Simulation summary

At the WC level, InN₈ScY₆ in No. 10 (remark: doubtful: it includes the strain energy of another functional's geometry) shows an energy of formation of -1.64 eV/atom.
According to PBE0, AlGaInN₃ in No. 156 has a computed smallest direct gap of 2.627 eV.
According to GGA-PBEsol, ScO2 in C2/m (+2.4% biaxial strain in the (001) plane, other dimensions held) has a mean electron mass of 1.61 m_e.
At the r2SCAN meta-GGA level, Ni₂PtSi₄ in No. 166 shows an energy of formation of -0.49 eV/atom.
At the r²SCAN+rVV10 level, Se₈SnTa₂V in No. 156 shows a volume of 23.1 Å³/atom.
At the B3PW91 level, cadmium tin diphosphide chalcopyrite (-2% equibiaxial strain in (100)) shows a computed smallest direct gap of 1.519 eV. In the lab, unstrained CdSnP2 (chalcopyrite, I-42d) shows a band gap of 1.17 eV.
At the AM05 level, BaCaCdP₂ in No. 36 shows a mean electron mass of 0.36 m_e.
At the HSE06 hybrid DFT level, SnTi₂ in No. 194 (+1.5% uniaxial deformation along [112̄0]) shows an energy relative to the unstrained cell of 2.407 meV/atom and a uniaxial stress, positive in tension of 2.900 GPa.
According to GGA-PBEsol, Nb4Ru4CN3 in I4mm has a volume of 11.8 Å³/atom.
According to MS2, MoO₆TaV₂ in No. 146 (remark: doubtful: it includes the strain energy of another functional's geometry) has an energy of formation of -2.32 eV/atom.
At the HSE06 hybrid DFT level, Au₃LaLi₂ in No. 123 shows a computed band gap of 0.00 eV.
At the GGA-PBEsol level, Ag₂Sn₂Te₃ in No. 14 shows a lattice constant a of 6.558 Å, a lattice constant b of 9.058 Å, a lattice constant c of 7.407 Å, a density of 7.412 g/cm³, a mean distance to the nearest neighbour of 2.861 Å and a β of the conventional cell of 121.6 °.
At the DFT-LDA level, AsSbSeTe₂ in No. 5 shows a volume of 28.1 Å³/atom.
At the r²SCAN+rVV10 level, Ca₂O₁₂Pd₂SeTe in No. 5 shows a volume of 12.4 Å³/atom.
According to DFT-LDA, MoInO4 in Cmmm (remark: doubtful: it includes the strain energy of another functional's geometry) has an energy of formation of -2.05 eV/atom.
According to r²SCAN+SOC, AlGeTa₄ in No. 97 has an energy of formation of -0.33 eV/atom.
According to SevenNet-l3i5 (machine-learned potential), Mg₃Se₂Te in No. 71 (remark: without LO-TO splitting) has a top optical phonon of 221 cm-1.
According to r2SCAN meta-GGA, an atomically thin sheet of ZrTe₂ (zirconium(IV) telluride) has a density of states within about 0.2 eV of the Fermi level of 0.235 states/eV per atom and a mean in-plane Young's modulus of the sheet of 47.14 N/m.
At the rVV10 level, C₂H₈AtN in No. 12 shows a bulk modulus of 12 GPa.
According to PET-OMat-S (machine-learned potential), hcp Mg in P63/mmc (+1% biaxial strain in the (0001) plane) (remark: without LO-TO splitting) has a top optical phonon of 246 cm-1. In experiments on unstrained Mg (hcp, P63/mmc), the highest zone-centre phonon is 7.23 THz (290 K, Γ3+ mode, from force-constant fit to measured phonon data).
According to r2SCAN meta-GGA, Cu₄MnTe₄ in No. 121 has a bulk modulus of 56 GPa.
According to GGA-PBEsol, BInP₂ in No. 115 has a density of states within about 0.2 eV of the Fermi level of 0.025 states/eV per atom.
At the HSE06 hybrid DFT level, Cd2SeTe in P3m1 (+1.5% shear strain between [0001] and [11-20]) shows a mean distance to the nearest neighbour of 2.707 Å, a shortest distance from Te to its first shell of neighbours of 2.798 Å and a longest distance from Te to its first shell of neighbours of 2.845 Å.
According to r²SCAN+rVV10, L10 FePt in No. 123 (+1.6% equibiaxial strain in (001)) (remark: not the ground state) has a volume of 14.0 Å³/atom. In the lab, unstrained FePt (P4/mmm) shows a volume of 13.70 Å³/atom (diffraction).
At the SCAN level, RhTa in No. 11 shows a density of states within about 0.2 eV of the Fermi level of 0.598 states/eV per atom and a mean Fermi velocity of 5.019 10⁵ m/s.
According to vdW-DF-cx, In7P3As3Sb in Imm2 (+3.38% shear strain between [100] and [001]) (remark: doubtful: the gap is so narrow that the bands may be crossed or inverted) has a computed smallest direct gap of 0.042 eV.
At the rVV10 level, C₆H₁₀Cl₄N₄Pt in No. 2 (at 3 gigapascals) shows a volume of 10.9 Å³/atom. When C6H10Cl4N4Pt (P-1) at ambient pressure is measured, the volume is 12.77 Å³/atom (293 K, diffraction).
At the r2SCAN meta-GGA level, C₅Mo₂Si₂Ti in No. 156 shows a density of states within about 0.2 eV of the Fermi level of 0.410 states/eV per atom.
At the PET-OMat-S (machine-learned potential) level, CuNi₃Pt₄ in No. 123 shows a volume of 13.4 Å³/atom.
At the GAM level, Pd₂SSe in No. 115 shows an elastic Debye temperature of 190.7 K.
According to GGA-PBEsol, CoPd₅ in No. 155 (at 3 gigapascals) has a density of states within about 0.2 eV of the Fermi level of 1.335 states/eV per atom, a spin polarisation near the Fermi level of -65.07 %, a largest spin moment on one atom of 2.148 μB, a magnetocrystalline anisotropy (positive for an easy axis) of -0.080 meV/atom, a magnetocrystalline anisotropy per volume (positive for an easy axis) of -0.928 MJ/m³ and an orbital moment of the most magnetic element of 0.118 μB.
According to GGA-PBEsol, CN₄Si₂ in No. 41 has an energy of formation of -0.77 eV/atom.